Computed values

Compound & Space group & Case & Method & V/N [Å³/atom] & measured \\
\hline
beta-NiZn & Pm$\bar{3}$m & - & MACE-MPA-0 (machine-learned potential) & 12.1 & volume = 12.30 Å³/atom (diffraction) \\
Ti3ZrNb2N6 & P3m1 & at 4 GPa & DFT (r2SCAN) & 10.2 & - \\
HgBa2Ca2Zn3O8 & P4/mmm & - & DFT (r2SCAN) & 15.3 & - \\
Ca$_2$PdHgO$_4$ & P4/mmm & - & DFT-PBEsol & 16.8 & - \\
ordered Hf$_{0.5}$Zr$_{0.5}$NbO$_4$ & P$\bar{4}$m2 & (001) in-plane biaxial strain of -1.5% & SevenNet-0 (machine-learned potential) & 11.1 & - \\
TlAlSe$_2$ & I4/mcm & (100) in-plane biaxial strain of +0.75% & DFT (LDA) & 24.4 & - \\
Li$_2$Zn & R3m & - & rev-vdW-DF2 & 17.0 & - \\
ZrSi$_2$N$_4$ & Pm & -1.2% axial strain in the [010] direction & DFT-PBE & 12.3 & - \\